At the PET-OMat-S (machine-learned potential) level, ordered Cd0.625Hg0.375S (P3m1) (P3m1 ordering, 25% unlike pairs) shows a volume per atom of 26 Å³/atom.
According to MACE-MPA-0 (machine-learned potential), Cu4La2P3 (I-4m2) has a volume per atom of 18 Å³/atom.
According to r2SCAN+SOC, Cl4Cs2I2Nb (I4/mmm) has a volume per atom of 36 Å³/atom.
According to PBEsol, AuNi5Pt4 (P4/mmm) (without spin polarization) has a volume per atom of 13 Å³/atom.
At the GFN1-xTB (tight binding) level, Ga4NP2As (Pmm2) shows a volume per atom of 20 Å³/atom.
At the LDA level, HfNbPbTi (P4mm) shows a volume per atom of 19 Å³/atom.
According to r2SCAN+rVV10, Al2BaO7Sc2 (P63/m) (under 4.5 GPa) has a volume per atom of 13 Å³/atom.
At the r2SCAN level, CrNb6 (C2/m) (+1% isotropic strain within the (010) plane) shows a volume per atom of 17 Å³/atom.
At the MACE-MPA-0 (machine-learned potential) level, B2 cobalt monosilicide (-3% isotropic strain within the (001) plane) shows a volume per atom of 10 Å³/atom.
At the PET-OMat-S (machine-learned potential) level, TiC (titanium carbide) (Cmmm) shows a volume per atom of 11 Å³/atom. When TiC (Fm-3m) is measured, the volume is 10.13 Å³/atom (diffraction).
At the r2SCAN level, Co2Sn5Y4 (C2/m) shows a volume per atom of 23 Å³/atom.
At the PET-OMat-S (machine-learned potential) level, Ge2Ni2U (I4/mmm) (+3% isotropic strain within the (100) plane) shows a volume per atom of 16 Å³/atom. Experiment gives unstrained Ge2Ni2U (I4/mmm) a volume of 15.96 Å³/atom (diffraction).